Computed values

orthorhombic Cl<sub>2</sub>HNa (Pnnm, No. 58) (under uniaxial strain of +3% in the [010] direction) was studied in r2SCAN, where its computed E<sub>g</sub>^dir equals 6.390 eV.
tetragonal K<sub>4</sub>O<sub>5</sub>W (I4, No. 79) (+2% biaxial strain parallel to (110)) was studied in r2SCAN-L, where its m<sub>e</sub>* equals 0.72 m_e.
Within r2SCAN, tetragonal CdRb<sub>2</sub>Sb<sub>2</sub>Sr (P-4m2, No. 115) is found to have a m<sub>e</sub>* of 0.13 m_e.
tetragonal Cr<sub>8</sub>Ir (I4/mmm, No. 139) was studied in r2SCAN, where its unit-cell parameter a equals 8.590 Å, its unit-cell parameter c equals 2.842 Å, its ρ<sub>calc</sub> equals 9.631 g/cm3, its average nearest-neighbour interatomic distance equals 2.395 Å, its shortest Ir–neighbor distance in the first coordination shell equals 2.564 Å and its maximum first-shell Ir–neighbour separation r<sub>max</sub> equals 2.884 Å.
monoclinic GeS<sub>2</sub> (P2<sub>1</sub>/c, No. 14) was studied in r2SCAN+D3(BJ), where its m<sub>e</sub>* equals 0.73 m_e.
Within HSE12s, tetragonal CoS<sub>2</sub>Zn (P-4m2, No. 115) (cell parameters taken from ZnCoSe<sub>2</sub>) is found to have a maximum site-projected spin moment of 2.659 μ_B.
triclinic MoO<sub>8</sub>V<sub>2</sub> (P1, No. 1) (atomic ordering with P1 symmetry) was studied in PBEsol, where its volume equals 13 A^3/atom. As measured, MoO8V2 (Cmm2) has a volume of 13.18 Å³/atom (diffraction).
tetragonal MnSnSr (P4/nmm, No. 129) (under an applied pressure of 1 GPa) was studied in r2SCAN, where its unit-cell parameter a equals 4.647 Å, its unit-cell parameter c equals 7.630 Å, its ρ<sub>calc</sub> equals 5.266 g/cm3, its average nearest-neighbour interatomic distance equals 3.020 Å, its shortest Sn–neighbor distance in the first coordination shell equals 2.829 Å and its maximum first-shell Sn–neighbour separation r<sub>max</sub> equals 2.829 Å. Experiment gives MnSnSr (P4/nmm) at ambient pressure a = 4.659, c = 7.743 Å (diffraction).
Within HSE06+D3(BJ), tetragonal CClN (I4mm, No. 107) (remark: doubtful) is found to have a m<sub>e</sub>* of 1.00 m_e.
Within LDA, cubic F<sub>6</sub>KSb (Fm-3m, No. 225) (under uniaxial strain of +1.5% in the [001] direction) is found to have an energy relative to the unstrained structure of 0.229 meV per atom and a uniaxial stress (tension positive) of 0.790 GPa.
Within MACE-MPA-0 (machine-learned potential), rhombohedral CSiWZr (R3m, No. 160) is found to have a wavenumber of the lowest-lying optical phonon at the Brillouin zone centre (negative if imaginary) of 90.40 cm-1.
Within PET-MAD-S 1.6 (machine-learned potential), In3Al3P5Sb (P3m1) is found to have a heat of formation of -0.4 eV atom⁻¹.
Within r2SCAN, orthorhombic Al<sub>8</sub>IrNi<sub>2</sub>PtRh<sub>4</sub> (Imm2, No. 44) (-4.5% strain along [001], no Poisson relaxation) (remark: doubtful) is found to have an energy relative to the unstrained structure of 32.63 meV per atom.
Within r2SCAN, monoclinic AuZn<sub>5</sub> (P2<sub>1</sub>/m, No. 11) (-0.75% biaxial strain parallel to (010)) is found to have a maximum first-shell Zn–neighbour separation r<sub>max</sub> of 2.996 Å and a perpendicular strain ε<sub>⊥</sub> along the (010) normal of 0.573 %.
Within r2SCAN, orthorhombic BiLa<sub>2</sub>Te (Cmme, No. 67) is found to have a D(E) averaged from about 0.4 eV below to about 0.4 eV above E<sub>F</sub> of 0.520 states/eV per atom and a configurational energy (I41/amd ordering taken as zero) of 1.993 meV per atom.
Within optB88-vdW, orthorhombic Sc<sub>4</sub>Se<sub>3</sub>Si (Cmmm, No. 65) is found to have a D(E) averaged from about 0.2 eV below to about 0.2 eV above E<sub>F</sub> of 0.467 states/eV per atom.